[HSE06 hybrid DFT] Li₂Se₂SnTe (space group No. 36), under 0.5 GPa pressure: computed band gap = 2.3 eV
[HSEsol] B₂Cr₂Pt (space group No. 71) (remark: not the ground state; doubtful): density of states within about 0.2 eV of the Fermi level = 0.371 states/eV per atom
[r2SCAN meta-GGA] Au₂HgSe₄Si (space group No. 31): onset of strong absorption (10 per μm) = 2.090 eV, reflectance at 589 nm = 35.35 %, refractive index at 589 nm = 3.864, extinction coefficient at 589 nm = 0.498, refractive index at 193 nm = 1.847, extinction coefficient at 193 nm = 1.784
[evGW0@r2SCAN] CdMgS₂ (space group No. 156), at the lattice parameters of MgZnS₂: computed band gap = 4.0 eV
[rSCAN] Ca5Au4Cd (space group P4/mmm) (remark: doubtful: it includes the strain energy of another functional's geometry): formation energy = -0.7 eV/atom
[r2SCAN meta-GGA] Ag₂LaY₃ (space group No. 123), uniaxial strain ε = +3.6% along [110]: lattice constant a = 3.675 Å, lattice constant c = 12.53 Å, density = 6.102 g/cm³, mean distance to the nearest neighbour = 3.185 Å, shortest distance from Y to its first shell of neighbours = 3.077 Å, longest distance from Y to its first shell of neighbours = 3.223 Å
[rev-vdW-DF2] BaRh2Sb2 (space group I4/mmm): density of states within about 0.2 eV of the Fermi level = 0.846 states/eV per atom
[DFT (PBEsol)] Mo₃Ta₄W (space group No. 12): formation energy = -0.2 eV/atom
[r2SCAN meta-GGA] Co₄NiRh₃ (space group No. 6): density of states within about 0.2 eV of the Fermi level = 0.953 states/eV per atom, spin polarisation near the Fermi level = -50.37 %, largest spin moment on one atom = 2.099 μB
[r2SCAN meta-GGA] AsGa₆P₄Sb (space group No. 21): volume = 22 Å³/atom
[MS1] MoPtTi₂ (space group No. 123): computed band gap = 0.0 eV
[DFT (PBEsol)] CdO₂Zn (space group No. 156): volume = 14 Å³/atom
[SevenNet-l3i5+D3(BJ) (machine-learned potential)] C₈H₂₀AuF₆N₄P (space group No. 12): volume = 9 Å³/atom [experimental value: volume 9.40 Å³/atom (90 K, diffraction)]
[DFT-LDA] Co₅Mo (space group No. 65): density of states within about 0.2 eV of the Fermi level = 1.441 states/eV per atom, spin polarisation near the Fermi level = -18.96 %, largest spin moment on one atom = 1.105 μB
[SCAN] BaSn (space group No. 194), at the lattice parameters of BaBi (remark: doubtful): density of states within about 0.2 eV of the Fermi level = 1.526 states/eV per atom
[DFT (PBEsol)] BeHgSe₄Zn₂ (space group No. 160): formation energy = -0.5 eV/atom
[DFT (PBEsol)] Co₃Ni (space group No. 123): elastic Debye temperature = 532.4 K
[HSE06+D3] C₁₄H₆Mn₂O₆ (space group No. 2), under 6 GPa pressure (remark: doubtful): electron effective mass = 4.68 m_e
[DD-r2SCANH] PtS₆Sn₂ (space group No. 12), (001) in-plane biaxial strain of -1.5%, no out-of-plane cell relaxation: computed band gap = 2.3 eV
[DFT (PBEsol)] NbW3Ni4Ge4 (space group Pm): computed band gap = 0.0 eV
[r2SCAN meta-GGA] Ca₅O₄Se (space group No. 12): formation energy = -2.9 eV/atom
[TASK] IInSe (space group No. 156): hole mass (harmonic mean over directions) = 1.125 m_e
[PBEsol+D3(BJ)] Au₃F₃O₃Te (space group No. 146): computed band gap = 0.0 eV
[HSE06 hybrid DFT] AlAs₄Ga₂In (space group No. 82): computed smallest direct gap = 1.499 eV, shear modulus (Hill average) = 41.65 GPa, Young's modulus (Hill average) = 105.5 GPa, elastic constant C11 = 116.0 GPa, elastic constant C12 = 58.25 GPa, elastic constant C13 = 55.29 GPa